Simulation summary

crystal, symmetry, case, measured, theory, volume [Å³/atom]
Nb₅Si₃B, "P6₃/mcm, No. 193", -, -, PBEsol, 14.5
pyrochlore neodymium ruthenate, -, spin polarisation off, -, r2SCAN, 12.6
V₅SiC₂, "I4/mcm, No. 140", -, -, LDA, 10.2
calcite-type scandium borate, "R3̄c, No. 167", -, volume = 9.93 Å³/atom (diffraction), r2SCAN, 10.0
SnSb₂Te₄, "R3̄m, No. 166", -, volume = 31.94 Å³/atom (diffraction), vdW-DF3-opt2, 32.4
AlIr₇, "Fm3̄m, No. 225", -, -, r2SCAN, 14.1
rock-salt barium sulfide, -, -, volume = 32.58 Å³/atom (diffraction), r2SCAN, 33.2
Zn3MoN4, Pmn21, -, "volume = 12.33 Å³/atom (295 K, diffraction)", HSE06, 12.2
Pb₃CaSe₄, "Cmmm, No. 65", -, -, r2SCAN+rVV10, 28.3
Na2ZrGe2O7, P-1, -, -, r2SCAN, 13.4
Mg₇MnO₁₆, "R3̄, No. 148", -, -, r2SCAN, 9.6
Mn5V4O12, C2/c, -, -, r2SCAN+U, 11.1
B20 cobalt monosilicide, -, spin polarisation off, -, r2SCAN, 10.5
InBiO₄, "P2/c, No. 13", -, -, r2SCAN, 13.1
InScY₂, "P2₁/m, No. 11", -, -, r2SCAN, 28.0
Ni₈Ti₈H, "P4/mmm, No. 123", spin polarisation off, -, r2SCAN, 12.7
ZnLiNaO₂, "C2/m, No. 12", -, -, r2SCAN, 11.0
InCdSbTe, "R3m, No. 160", -, -, HSE06+D3, 33.5
HgMgO₂, "R3̄m, No. 166", -, -, r2SCAN, 13.3
SnAg₅Pd₆, "P2/m, No. 10", -, -, r2SCAN, 16.3
GaNi₅Fe₂, "Cmmm, No. 65", -, -, r2SCAN, 11.3
palmierite-type barium orthovanadate, -, -, volume = 15.79 Å³/atom (diffraction), r2SCAN+U, 15.9
perovskite lanthanum tungsten nitride, -, -, -, HSE06, 12.8
GaEuSi, "P6̄m2, No. 187", -, -, r2SCAN, 22.1